According to PBEsol, rhombohedral MgIn<sub>2</sub>SiO<sub>6</sub> in R-3 (constrained to the MgY<sub>2</sub>SiO<sub>6</sub> lattice) has a calculated lowest direct band-gap energy E<sub>dir</sub> of 2.063 eV.

According to r2SCAN, VMn in Imma has an average DOS within approximately ±0.2 eV of the Fermi level of 0.624 states/eV per atom, an average v<sub>F</sub> of 4.504 10⁵ m/s, a G<sub>H</sub> of 126.0 GPa, an isotropic Young's modulus in the Voigt–Reuss–Hill (VRH) scheme of 324.4 GPa, a Hill-averaged Poisson ratio of 0.288 and a longitudinal sound speed in the polycrystalline material of 7.489 km/s.

At the r2SCAN level, tetragonal LaBi<sub>2</sub>O<sub>4</sub>Cl in P4/mmm (+1% (001) biaxial strain, out-of-plane dimension fixed) shows a calculated lowest direct band-gap energy E<sub>dir</sub> of 1.949 eV. In experiments on unstrained LaBi2O4Cl (P21/c), the band gap is 2.79 eV (powder, optical absorption edge).

At the r2SCAN level, Au2AgIn2Sn in R3m shows an average DOS within approximately ±0.2 eV of the Fermi level of 0.344 states/eV per atom.

At the PBEsol level, orthorhombic Cr<sub>2</sub>Pd<sub>2</sub>AgAu<sub>3</sub> in Fmmm shows an atomic volume of 16 Å3/atom.

At the AM05 level, fluorite CaF<sub>2</sub> (+3% isotropic strain within the (110) plane) shows a calculated lowest direct band-gap energy E<sub>dir</sub> of 7.265 eV. In the lab, unstrained CaF2 (Fm-3m) shows a smallest direct gap of 12.1 eV (far-UV reflectance).

According to rVV10, C4O2Se4 in P21/c (at 1.5 GPa) has a calculated lowest direct band-gap energy E<sub>dir</sub> of 2.203 eV.

According to r2SCAN, rhombohedral HfZr<sub>3</sub>S<sub>6</sub>Se<sub>2</sub> in R-3m has a calculated E<sub>gap</sub> of 0.5 eV.

According to PBEsol, tetragonal NaAlSi in P4/nmm (+2% (001) biaxial strain, out-of-plane dimension fixed) has a lowest q = 0 optical phonon frequency ν<sub>opt</sub> (minus sign if imaginary) of 100.1 1/cm.

At the r2SCAN level, Bi2WO6 in Aea2 (remark: doubtful) shows an electron effective mass m* of 2.21 mₑ.

At the HSE06 level, alpha-Zn2V2O7 in C2/c shows a calculated E<sub>gap</sub> of 4.0 eV.

At the rev-vdW-DF2 level, orthorhombic ZrSiC<sub>2</sub> in Pmm2 shows an average DOS within approximately ±0.2 eV of the Fermi level of 0.405 states/eV per atom.